Cu$_{2}$O(111) surface (Pn$\bar{3}$m), 7.3 Å thin film / PBE+D3 / ionization energy: 4.83 eV; vs observed: ionisation energy = 5.78 eV ((111) face, 90 K, 6 eV laser photoemission)
argutite (GeO$_{2}$), (100) facet, 8.9 Å thin film / GGA-PBE / ionization energy: 8.20 eV
CaIn$_{2}$P$_{2}$(11$\bar{2}$0) surface (P6$_{3}$/mmc), 4.0 Å thin film / r2SCAN+D4 / ionization energy: 4.24 eV
Ga$_{3}$AlPAs$_{3}$(010) surface (Cm), 9.9 Å thin film / rSCAN / ionization energy: 5.45 eV
BiSbSe$_{3}$ (R3m), freestanding sheet, 1L / r2SCAN+rVV10 (remark: doubtful) / ionization energy: 5.92 eV
Cd$_{2}$PCl(11$\bar{2}$0) surface (P3m1), 8.6 Å thin film / r²SCAN / ionization energy: 5.48 eV
LaCuOSe (P4/nmm), (100) surface, 4.1 Å film / rVV10 / ionization energy: 4.14 eV
Ga$_{3}$P$_{2}$As(100) surface (I$\bar{4}$m2), 7.8 Å thin film / GGA-PBE / ionization energy: 5.18 eV
H-LaBO3 (P21/m), (010) surface, 7.7 Å film / PBE+D4 / ionization energy: 6.24 eV
monoclinic Ag$_{2}$CO$_{3}$(001) surface, 9.8 Å thin film / GGA-PBEsol / ionization energy: 6.15 eV
ZnSiO$_{3}$(100) surface (C2/m), 5.9 Å thin film / HSE06@PBE / ionization energy: 8.59 eV
Ga$_{2}$Al$_{2}$SbAs$_{3}$(11$\bar{2}$0) surface (R3m), 10.4 Å thin film / GGA-PBE / ionization energy: 4.91 eV
In3AlGaAs5 (Cm), (010) surface, 8.4 Å film / PBE0@PBE / ionization energy: 5.71 eV
monoclinic NaNiO$_{2}$(100) surface, 10.1 Å thin film / r²SCAN / ionization energy: 5.84 eV
CaZnF$_{4}$(010) surface (Cmmm), 3.5 Å thin film / PBE0@PBE / ionization energy: 8.91 eV
BiSb3Se2Te4 (Cm), sheet, 1 layer / HSE06@PBE / ionization energy: 5.12 eV